First-principles data

YSiF7 [P2_1] was studied in r2SCAN meta-GGA, where its calculated bandgap energy equals 8.58 eV. BaLaO2Br [Cmmm] was studied in r2SCAN+D3, where its calculated bandgap energy equals 3.58 eV. Within r2SCAN meta-GGA, RbNaTe [P6_3/mmc] is found to have a magnetic moment of 0.00 μ_B/atom. LaIrH6 [Pa-3] was studied in HSE06 hybrid DFT, where its calculated bandgap energy equals 3.54 eV. Within r2SCAN meta-GGA, Ag2Zn(CO3)2 [R-3] is found to have a ρ of 5.46 g/cm^3, an energy relative to competing phases of 35 meV atom⁻¹ and a cohesive energy per atom of 4.73 eV/atom. CaReO3 [P-1] was studied in r2SCAN meta-GGA, where its E_form equals -2.21 eV/atom. MoFe4Al8 [I4/mmm] was studied in r2SCAN meta-GGA, where its maximum local magnetic moment equals 1.86 μ_B, its magnetization equals 0.40 T, its modulus of the electron spin polarization P(E_F) equals 1 % and its energy change from FM to the most stable non-FM ordering equals 21.6 meV per magnetic atom. MAX-phase chromium aluminum carbide was studied in DFT (PBE), where its ρ equals 5.32 g/cm^3, its energy relative to competing phases equals -58 meV atom⁻¹, its cohesive energy per atom equals 5.07 eV/atom and its density of states at the Fermi energy equals 0.67 per eV per atom. In experiments on it, the density is 5.24 g/cm³ (theoretical (X-ray) density). honeycomb ruthenium(III) bromide was studied in r2SCAN+rVV10, where its maximum local magnetic moment equals 0.71 μ_B and its magnetization equals 0.00 T. As measured, RuBr3 (R-3) has an ordered moment of 0.74 μB (BiI3-type honeycomb, for Ru, 3 K, neutron powder diffraction). MnZr2Cl6 [P-3m1] was studied in r2SCAN+U, where its ρ equals 3.63 g/cm^3 and its energy relative to competing phases equals 24 meV atom⁻¹. CsSnSb [P63mc] was studied in optB86b-vdW, where its volume per atom equals 40.9 Å³ per atom. Ni3TeO6 (nickel orthotellurate) [Pc] was studied in r2SCAN meta-GGA, where its shear elastic modulus equals 93 GPa and its Young's modulus E equals 240 GPa. HgAl2O4 [Pnnm] was studied in r2SCAN meta-GGA, where its magnetic moment equals 0.00 μ_B/atom. LiCuO2 [C2/m] was studied in r2SCAN+rVV10, where its E_form equals -1.29 eV/atom. PrIrGe [Pnma] was studied in DFT (PBE), where its ρ equals 10.93 g/cm^3, its energy relative to competing phases equals -2 meV atom⁻¹ and its density of states at the Fermi energy equals 0.53 per eV per atom. Ta5Os2B4 [Immm] was studied in DFT (PBE), where its E_form equals -0.63 eV/atom. Ca2FeTaO6 [Fm-3m] was studied in r2SCAN+U, where its calculated bandgap energy equals 2.73 eV. Within r2SCAN+U, K2NiAlF6 [I4/mmm] (remark: the magnetic order is undecided) is found to have a maximum local magnetic moment of 0.98 μ_B, a magnetization of 0.09 T and an energy change from FM to the most stable non-FM ordering of 0.0 meV per magnetic atom. FePtAu [P4mm] was studied in r2SCAN meta-GGA, where its maximum local magnetic moment equals 3.33 μ_B, its magnetization equals 0.00 T, its modulus of the electron spin polarization P(E_F) equals 0.0 % and its energy change from FM to the most stable non-FM ordering equals -1 meV per magnetic atom. Nd3(OH)9·4H2O [Pm] was studied in r2SCAN+rVV10, where its E_form equals -1.72 eV/atom. Within r2SCAN+U, Li3Ni4Al3O10 [Pm] is found to have an E_form of -2.27 eV/atom. BaCuVSe4 [I-4] was studied in HSE06 hybrid DFT, where its calculated direct band gap equals 1.89 eV. NaNi(SO4)F [C2/c] was studied in r2SCAN+U, where its magnetic moment equals 0.00 μ_B/atom. Within r2SCAN meta-GGA, SrBe5N4 [I-4] is found to have a ρ of 3.88 g/cm^3 and a cohesive energy per atom of 5.06 eV/atom.